Compound  Symmetry  Case  Method  Cell volume per atom [Å^3/atom]  observed
hexagonal dipotassium disulfide  P-6m2, No. 187  -  DFT-HSE06  31.2  -
LiNaO  P4/nmm  -  DFT (LDA)  11.5  -
orthorhombic Sr2OI2  Ibam, No. 72  (100) biaxial strain, ε = +1%  DFT-PBEsol  30.8  unstrained Sr2OI2 (Ibam): volume 31.09 Å³/atom (173 K, diffraction)
orthorhombic Ce2Ru2Zn  Immm, No. 71  -  r2SCAN-L  20.0  -
orthorhombic Cd3SnS2Se2  Cmmm, No. 65  -  r2SCAN+SOC  22.6  -
tetragonal TaRuNiCu  I-4m2, No. 119  -  r2SCAN+rVV10  13.2  -
tetragonal AgZn2GaS4  I-42m, No. 121  -  DFT-r2SCAN  20.5  -
rhombohedral In4GaP2Sb3  R3m, No. 160  -  DFT (LDA)  28.9  -
rhombohedral HfTiSnS6  R3, No. 146  -  vdW-DF3-opt1  21.3  -
cubic calcium hexafluoroplumbate  Fm-3m, No. 225  -  DFT-PBEsol  19.9  -
Ge3Si5  P-43m  -  DFT (LDA)  20.6  -
rhombohedral Ca2PtAu3  R-3m, No. 166  -  DFT-r2SCAN  20.4  -
cubic Au2Si  Fm-3m, No. 225  -  DFT-r2SCAN  17.9  -
trigonal Fr2KI3  P-3m1, No. 164  -  DFT-PBEsol  53.1  -
monoclinic Ta10VCr  C2/m, No. 12  -  DFT-r2SCAN  17.2  -
rhombohedral Nb2Ti2C3  R3m, No. 160  -  r2SCAN+rVV10+SOC  11.9  -